crystal; space group; experiment; method; remark; result
AlFe5Mn2; P4/mmm; -; r²SCAN; -; bulk elastic modulus 153 GPa
B2Ir3Pu; P6/mmm; -; r²SCAN; -; "modulus of rigidity 145 GPa; tensile modulus 368 GPa"
distorted antiperovskite AsCa3N; -; volume = 21.45 Å³/atom (diffraction); r²SCAN; -; V/N 21.3 Å³ per atom
CaMgGe2O6; C2/c; -; HSE06 with spin-orbit coupling where it matters, over all directions; -; average electron effective mass 0.41 m_e
C2HfTi2; C2/c; -; r²SCAN; -; "calculated density 7.61 g/cc; energy above the convex hull of competing phases 81 meV/atom; cohesive energy per atom 7.02 eV per atom; N(EF) 0.48 per eV per atom"
CdPtSm; P-62m; -; r²SCAN; -; V/N 22.3 Å³ per atom
CuErNi; Imma; -; r²SCAN; 4f moments left out; total magnetic moment per atom 0.00 Bohr magnetons per atom
triclinic O3W; P-1; -; r²SCAN; -; "elongation of the Wulff shape 1.33; equilibrium crystal shape (ECS) flatness 1.39; largest {hkl} Wulff area fraction 42 %; mean surface energy of the equilibrium morphology 0.634 J m-2; ΔEf (5 nm particle) -2.236 eV per atom; ECS sphericity 0.83"